Simulation summary

crystal  space group  case  method  result  experimental value
aluminum antimonide  F-43m  under biaxial strain of +1.5% in the (001) plane  PBE+D3  mean atomic volume 30.2 Å^3/atom  unstrained AlSb (F-43m): volume = 28.86 Å³/atom (diffraction)
rutile stannic oxide  P4₂/mnm  under 5 GPa  PBEsol  polycrystalline shear modulus in the Voigt-Reuss-Hill approximation 87.00 GPa; VRH Young's modulus 230.1 GPa; elastic tensor component C11 249.5 GPa; elastic tensor component C12 195.4 GPa; elastic tensor component C13 164.5 GPa  SnO2 (P42/mnm) at ambient pressure: Young's modulus = 236 GPa (298 K), C11 = 261.7 GPa (single crystal), C13 = 155.5 GPa (single crystal); SnO2 (cassiterite (rutile structure), P42/mnm) at ambient pressure: shear modulus = 101.8 GPa (298 K, isotropic average), C12 = 177.2 GPa (298 K)
SiSn  Pm-3m  -  GFN1-xTB (tight binding)  mean atomic volume 17.2 Å^3/atom  -
PtAuCuAl  Pmmm  under 9 GPa  WC  average DOS within approximately ±0.2 eV of the Fermi level 0.353 states/eV per atom  -
Sn₂GeSiO₈  Pmmm  under biaxial strain of -1% in the (100) plane  r2SCAN  conduction-band effective mass 0.25 m₀  -
PbHg₂STe₂  P3m1  -  LDA  mean atomic volume 33.1 Å^3/atom  -
Ta₄AlC₃  P6₃/mmc  under biaxial strain of +2.4% in the (0001) plane  r2SCAN  cell length a 3.200 angstrom; c 23.73 angstrom; mass per unit volume 12.42 g/cm3; average nearest-neighbour interatomic distance 2.294 angstrom; shortest Ta–X distance (X in the first shell) 2.189 angstrom; longest center-to-vertex distance in the Ta coordination polyhedron 2.270 angstrom  unstrained Ta4AlC3 (β, P63/mmc): a = 3.09, c = 23.7 Å, density = 13.28 g/cm³ (ceramic)
Ba₂ZrTiO₆  P4mm  -  PBE  calculated VBM–CBM gap 1.77 eV  Ba2ZrTiO6 (alloy, Pm-3m): band gap = 3.3 eV (diffuse reflectance)